Calculated properties

- Si2GeO6 (C2), -3% biaxial strain in the (001) plane: vdW-DF2 electron effective mass 0.57 m_0
- LiBiZr2S6 (Pmm2, No. 25): MACE-MPA-0+D3(BJ) (machine-learned potential) lowest Γ-point phonon frequency excluding acoustic modes (imaginary reported as negative) -33.37 cm-1
- La2Bi (I4/mmm, No. 139), biaxial ε∥ = +1.5%, (001) plane: MACE-MPA-0 (machine-learned potential) V/N 35.1 Å3/atom
- Sn3SeTe2 (C2/m), -1.6% uniaxial strain along [010]: DFT-r2SCAN V/N 30.4 Å3/atom
- SrMgF4 (Pmn21, No. 31): PET-MAD-S 1.6 (machine-learned potential) V/N 12.4 Å3/atom; vs measured: SrMgF4 (P21): volume 13.20 Å³/atom (150 K, diffraction)
- FeNiF4 (Cmmm, No. 65): DFT-r2SCAN enthalpy of formation -2.30 eV per atom
- elpasolite Cs2LiYCl6 (Fm-3m), -1% uniaxial strain along [110]: optB88-vdW V/N 28.4 Å3/atom; vs measured: unstrained Cs2LiYCl6 (Fm-3m): volume 28.82 Å³/atom (diffraction)
- CaZn2Ge2 (P4/nmm, No. 129): DFT-r2SCAN density of states within about 0.2 eV of the Fermi energy 0.176 states/eV per atom
- ordered CsAgSi0.5Ge0.5O3 (C2, No. 5): DFT-PBE reciprocal of the direction-averaged inverse hole effective mass 1.162 m_0
- Ga2PAs (Pmn21): DFT-HSE06 calculated band gap 1.84 eV; vs measured: Ga2PAs (alloy, F-43m): band gap 2.0 eV (300 K)
- Sc2Ge2Te5 (P-3m1, No. 164), under uniaxial strain of +1% in the [1-100] direction: rev-vdW-DF2 elastic strain energy 0.550 meV per atom, uniaxial stress (tension positive) 0.649 GPa
- ordered Ge0.25Si0.75 (P3m1, No. 156), biaxial ε∥ = +1.5%, (0001) plane: DFT-r2SCAN (remark: without LO-TO splitting) maximum zone-center phonon frequency (no LO-TO splitting) 482 cm-1; vs measured: Ge0.25Si0.75 (diamond-type random alloy, Fd-3m): highest zone-centre phonon 502 cm⁻¹ (film, 300 K, Raman scattering)
- Ta2NbSi6 (C222, No. 21), pressurized to 7.5 GPa: DFT-PBE V/N 14.1 Å3/atom
- SnSi5C6 (Cm), +1.2% biaxial strain in the (001) plane: DFT-PBEsol V/N 11.4 Å3/atom
- Hf2Ti2S4TeSe3, sheet, +1.5% uniaxial strain along a shortest lattice vector: DFT-r2SCAN (remark: doubtful) EA 5.40 eV
- hcp Ag (P63/mmc, No. 194), relaxed from hcp: DFT-PBEsol V/N 16.6 Å3/atom; vs measured: volume 17.81 Å³/atom (diffraction)
- Cs2RbInF6 (Fm-3m, No. 225): HSE06@PBE calculated band gap 7.35 eV
- LiMg5O3F5 (R3m, No. 160): vdW-DF2 (remark: doubtful) reciprocal of the direction-averaged inverse hole effective mass 1.843 m_0
- V3GeN (Cmcm), at 5 GPa: DFT-PBEsol density of states within about 0.2 eV of the Fermi energy 0.734 states/eV per atom
- Ga3Al3As5P (P3m1, No. 156): HSE03 calculated band gap 1.36 eV
- Pb3SnSeTe3 (P4/mmm, No. 123): DFT-PBEsol a-axis length 4.458 Å, c 12.63 Å, density ρ 7.951 g/cm³, nearest-neighbor distance averaged over all atoms 3.100 Å, shortest center-to-vertex distance in the Te coordination polyhedron 3.116 Å, longest Te bond length in the first coordination shell 3.266 Å
- YAlO3 (R32, No. 155), under uniaxial strain of -1% in the [0001] direction: DFT-PBE (remark: doubtful) reciprocal of the direction-averaged inverse hole effective mass 1.724 m_0
- Ta3NbCo8 (R3m), spins ferromagnetic: DFT-PBE a-axis length 4.752 Å, c 23.28 Å, density ρ 12.12 g/cm³, nearest-neighbor distance averaged over all atoms 2.504 Å
- anatase TiO2: PBE+D3(BJ) V/N 11.4 Å3/atom; vs measured: volume 11.36 Å³/atom (diffraction)
- VHf2NbO8 (Cmm2, No. 35): DFT-HSE06 magnetic moment 0.17 μB per atom
- ordered Mg1.5Zn0.5SiO4 (R-3m, No. 166): DFT-PBEsol V/N 9.5 Å3/atom
- Hf2NbMoN4 (P3m1, No. 156), (0001)-plane biaxial strain: +1.6%, cell clamped out of plane: DFT-r2SCAN density of states within about 0.2 eV of the Fermi energy 0.523 states/eV per atom
- CdSb2 (Pna21): DFT-PBE lowest Γ-point phonon frequency excluding acoustic modes (imaginary reported as negative) 28.87 cm-1
- ordered Mg0.25Zn0.75S0.25Se0.5Te0.25 (Pm, No. 6): optB86b-vdW enthalpy of formation -0.74 eV per atom
- HfSnS2Se2, sheet: DFT-PBE enthalpy of formation -0.88 eV per atom
- ordered Hf0.5Ti0.5O2 (C2/m, No. 12), biaxial ε∥ = +3%, (010) plane: r2SCAN+D3(BJ)-ATM V/N 13.2 Å3/atom
- corundum-type In2O3: DFT (LDA) electron effective mass 0.15 m_0; vs measured: In2O3 (Ia-3): electron mass 0.3 m_e (density-of-states)